Ba4Al5 [P6_3/mmc] by DFT (PBEsol) => total magnetic moment per atom 0.00 μ_B/atom
Ca3La8N9H2 [C2/m] by r2SCAN+rVV10 => formation energy -1.37 eV/atom
Pt-covered Ru(0001) held at 300 °C under 100 Pa by PBE (remark: counted from water less hydrogen) => energy of oxygen in the adsorbed state 1.87 eV
Hf2IrPt4Au [P-62m] by DFT (r2SCAN) => density ρ 19.51 g/cm³, atomisation energy per atom 6.69 eV/atom, DOS(EF) 0.282 per eV per atom
K3Bi4Te8 [R-3m] by DFT (r2SCAN) => density ρ 5.60 g/cm³, energy relative to the most stable decomposition products 51 meV/atom, atomisation energy per atom 2.57 eV/atom, DOS(EF) 0.66 per eV per atom
YScAg2 [Fm-3m] by DFT (PBE) => V/N 22.3 Å3/atom
rock-salt cesium fluoride [Fm-3m] by r2SCAN+rVV10 => V/N 26.3 Å3/atom; vs expt.: volume = 27.11 Å³/atom (diffraction)
TlLaThN2 [I4mm] by DFT (r2SCAN) => formation energy -1.30 eV/atom